Simulation summary

Formula, Symmetry, Case, Method, Remark, Result, observed
PtCu, Pmmn, -, PBEsol, -, electron-phonon coupling constant λ 0.275; electrons' mean free path at 300 K 11.87 nm, -
NaAs3, "R-3m, rhombohedral", -, PBEsol, without LO-TO splitting, top optical phonon 342 cm⁻¹, -
PtS, P42/mmc, at 2.5 GPa, PBEsol, without LO-TO splitting, top optical phonon 488 cm⁻¹, -
Li3Au, Fm-3m, -, PBEsol, -, volume 15.0 Å³ per atom, volume = 15.64 Å³/atom (diffraction)
TaIrCo2, "P4/mmm, tetragonal", -, PBE, -, lowest optical phonon at the zone centre (negative if imaginary) 122.9 cm⁻¹, -
BaAlSiH, Cm, -, PET-OMAD-S (machine-learned potential), -, elastic Debye temperature 368.0 K, -
Ti2InC, P63/mmc, -, PW91, doubtful: it includes the strain energy of another functional's geometry, energy of formation -0.73 eV per atom, -
ordered Mg0.5Cd0.5Te, "R3m, rhombohedral", -, PBEsol, -, computed band gap 1.28 eV, -